Computed values

Measurements on Zr (P63/mmc) find a work function of 4 eV (approximate mid-value of reported values). When the hcp Zr(11-20) surface (d_slab = 4.8 Å) is calculated with r²SCAN, the work function is 3.20 eV.
When the (001) surface of Pd2GeSi (space group P21/m) (12.6 Å film) is calculated with LDA, the work function is 4.76 eV.
When a (010) film of TiSi (about 9 Å thick, with C for the outermost Si) is calculated with GGA-PBE, the work function is 2.85 eV.
When the (11-20) surface of Si4C (space group R3m) (7.0 Å film) is calculated with r²SCAN, the work function is 5.02 eV.
We ran PW91 on the (010) surface of CuAl4 (space group Immm) (7.7 Å film) and found that its work function is 4.48 eV.
When the CsCl-type ScAg(110) surface (d_slab = 9.6 Å) is calculated with WC, the work function is 3.11 eV.
When the (001) surface of Co2NiCu2 (space group Immm) (18.6 Å film) is calculated with r²SCAN, the work function is 4.16 eV.
As measured, the (001) surface of Fe (Im-3m) has a work function of 4.4 eV ((001) face, approximate value). We ran GGA-PBE on the bcc Fe(001) surface (d_slab = 9.9 Å) and found that its work function is 3.90 eV.
We ran PBE+D3(BJ) on a sheet of ZrSe3 (space group P21/m) (2 layers) and found that its work function is 5.15 eV.
When the TiTa₂C₃(10-10) surface (space group P-3m1) (d_slab = 5.4 Å) is calculated with GGA-PBE, the work function is 4.44 eV.
When the (010) surface of NbMo5 (space group Cmmm) (6.7 Å film) is calculated with GGA-PBEsol, the work function is 4.81 eV.
When a (11-20)-oriented film of Ga₂Y (~13 Å thick) is calculated with r²SCAN, the work function is 4.42 eV.
We ran GGA-PBE on the MoRu(11-20) surface (space group R-3m) (d_slab = 8.3 Å) and found that its work function is 4.20 eV.
When the (110) surface of TiCo2Be (space group Fm-3m) (5.9 Å film) is calculated with r²SCAN, the work function is 4.50 eV.
We ran r²SCAN on the In₃ScC₃(11-20) surface (space group P-6m2) (d_slab = 7.6 Å) and found that its work function is 3.75 eV.
In experiments on NiSi (Pnma), the work function is 4.82 eV. When the (001) surface of MnP-type NiSi (space group Pnma) (14.1 Å film) is calculated with RPBE, the work function is 4.43 eV.
When the (11-20) surface of CoAg (space group P-6m2) (6.7 Å film) is calculated with r²SCAN, the work function is 4.33 eV.
We ran GGA-PBE on the Sn₃PbO₈(010) surface (space group Cmmm) (d_slab = 3.5 Å) and found that its work function is 6.30 eV.
Measurements on MoTe2 (1T' (monoclinic), P21/m) find a work function of 4.5 eV (film, UPS). We ran rev-vdW-DF2 on a nanosheet of 1T'-MoTe₂ (1-layer) and found that its work function is 4.48 eV.
We ran GGA-PBEsol on the HgMg₂(100) surface (space group Pnma) (d_slab = 6.1 Å) and found that its work function is 3.58 eV.
When the (110) surface of RuCoAl2 (space group Fm-3m) (6.2 Å film) is calculated with GGA-PBEsol, the work function is 4.84 eV.
We ran r²SCAN on the NiAs-type SnPt(10-10) surface (space group P6₃/mmc) (d_slab = 10.7 Å) (remark: doubtful) and found that its work function is 4.52 eV.
When a (110)-oriented film of CuPtHf₂ (~9 Å thick) is calculated with GGA-PBEsol, the work function is 4.11 eV.
When the FeTeS(010) surface (space group Pmn2₁) (d_slab = 9.6 Å) is calculated with GGA-PBEsol (remark: doubtful), the work function is 4.85 eV.